alpha2-Ti3Ga
functional: DFT-r2SCAN
K0: 125 GPa

K2NiF4-type Ba2ZrO4
functional: DFT-HSE06
volume: 16.8 Å3/atom
measured: volume 17.16 Å³/atom (diffraction)

Zr8N5 [P-4m2]
functional: DFT-r2SCAN
G: 86 GPa
modulus of elasticity in tension: 224 GPa

As1 Cd2 I1 Sb2 [No. 15], (111) surface plane
functional: r²SCAN+rVV10
remark: may be polar
E_surf: 0.54 J m⁻²

Mg2ZnS3 [Cmc21], (110) surface
functional: DFT-r2SCAN
ionization potential (IP): 6.73 eV

CdGaAsS [R3m]
functional: DFT-r2SCAN
r2SCAN-BTE phonon thermal conductivity at 300 K, maximised over all directions: 14.62 W m⁻¹ K⁻¹

zirconium niobium nitride Zr4NbN4 [No. 87]
functional: anisotropic Eliashberg theory in r²SCAN
r2SCAN superconducting critical temperature from the anisotropic Eliashberg equations with any spin–orbit coupling (SOC) correction applied: 2.1 K

α-quartz GeO2 [No. 152]
functional: r²SCAN+rVV10
density ρ: 4.39 g/cm^3
ΔE vs. competing phases: 102 meV/atom
cohesive energy Ec: 5.05 eV per atom
measured: density 4.2797 g/cm³ (quartz form, X-ray), cohesive energy 4.9094 eV per atom (hexagonal, 0 K)

hafnium germanide HfGe [No. 62]
functional: a search for other structures (r²SCAN, from learned potentials' guesses)
energy above this phase of the most stable alternative polymorph from a structure search: 22 meV/atom

Ba1 Ga2 S6 Si1 [No. 1]
functional: r²SCAN with independent particles and HSE06's gap, at long wavelengths
long-wavelength birefringence in the independent-particle approximation: 0.042
long-wavelength refractive index (IPA): 2.27

C1 Te1 Y2 [No. 194]
functional: Meep, on r²SCAN
193 nm extinction ratio as a wire-grid polarizer: 27.4 dB
wire-grid transmittance T at λ = 193 nm: 28 %

Ag2 Mg1 Si1 Te4 [No. 82]
functional: Boltzmann equation in r²SCAN+rVV10
coherence fraction κC/(κP + κC) at 300 K from r2SCAN BTE calculations: 10.25 %
κph anisotropy ratio (max/min, 300 K, r2SCAN-BTE): 1.11
300 K lattice thermal conductivity (LTC) in the lowest-κ direction from r2SCAN Boltzmann transport calculations: 0.83 W m⁻¹ K⁻¹
mean relative phonon linewidth at 300 K (BTE, r2SCAN): 4.05 %
BTE-calculated mean phonon thermal conductivity κph at 300 K using the r²SCAN functional: 0.89 W m⁻¹ K⁻¹

CaNi2Al intermetallic [No. 194]
functional: Meep, on r²SCAN
193 nm extinction ratio as a wire-grid polarizer: 12.1 dB
wire-grid transmittance T at λ = 193 nm: 25 %

Sr2MgGe2O7 melilite
functional: DFT-r2SCAN
heat of formation: -2.61 eV per atom

cesium bismuth oxide Cs5BiO [No. 71]
functional: HSE06+D3
net magnetization: 0.00 μB per atom

Th3Al4 intermetallic [No. 71]
functional: DFT-r2SCAN
density ρ: 7.44 g/cm^3
ΔE vs. competing phases: 15 meV/atom
cohesive energy Ec: 5.01 eV per atom
electronic density of states at the Fermi level N(EF): 0.49 per eV per atom